Calculated properties

crystal, symmetry, case, method, result, experimental value
galena (PbS), Fm-3m, "+3% biaxial strain in the (111) plane, other dimensions held", WC, strain energy 18.52 meV per atom; half-trace of the in-plane stress tensor (compression negative) 3.578 GPa, -
rock-salt HfN, Fm-3m, -, DFT-PBEsol, "near-Fermi-level density of states (DOS, window half-width ≈ 0.2 eV) 0.303 states/eV per atom; mean Fermi speed 10.95 10⁵ m/s; Drude ħω_p (rms average over x, y and z) 9.339 eV; (ρλ)_avg over directions 6.446 10⁻¹⁶ Ω m²", "HfN (Fm-3m): plasma energy 7.3 eV (film, 295 K, Drude-Lorentz fit to published optical spectra)"
L12 ZnPt₃, "Pm-3m, no. 221", -, DFT-PBEsol, formation energy from the elements -0.32 eV/atom, -
B1 cadmium oxide, -, -, DFT-PBEsol, mass density 8.178 g/cm3; mean nearest-neighbour (NN) spacing 2.354 angstrom; cell length a 4.707 angstrom; average Cd-site bond length (6 nearest neighbors) 2.354 angstrom, "density 8150 kg/m³ (cubic, 298 K), a = 4.695 Å (298 K)"
rhombohedral sodium hydrogen difluoride, "R-3m, no. 166", -, DFT-PBEsol, Hill shear modulus 10.70 GPa; VRH Young's modulus 29.13 GPa; C11 45.08 GPa; C12 18.78 GPa; C13 28.55 GPa, -
tetragonal VZrN, "P4/nmm, no. 129", lattice parameters set to TaVN values, DFT-PBEsol, phonon-induced electrical resistivity parallel to the basal plane at 300 K 12.46 micro-ohm cm; phonon-limited resistivity along the c axis at 300 K 22.78 micro-ohm cm; electron-phonon coupling parameter 0.382; mean free path l_e of conduction electrons at 300 K 7.732 nm, -
rock-salt TaC, Fm-3m, at 8 GPa, PET-OMAD-S (machine-learned potential), Hill shear modulus 164.2 GPa; VRH Young's modulus 423.9 GPa; C11 735.0 GPa; C12 139.5 GPa; C44 107.7 GPa; Poisson's ratio ν_H in the Hill approximation 0.291, "TaC (B1, Fm-3m) at ambient pressure: C11 595 GPa (single crystal, ultrasonics), C12 150 GPa (single crystal, neutron data), C44 190 GPa (single crystal, neutron data); TaC (Fm-3m) at ambient pressure: shear modulus 216 GPa (room-temperature experiment of Brown et al. 1966), Young's modulus 560 GPa, Poisson's ratio 0.24 (298 K)"
rhombohedral In₂PSb, "R3m, no. 160", -, DFT-PBE, mean atomic volume 31.1 Å^3/atom, -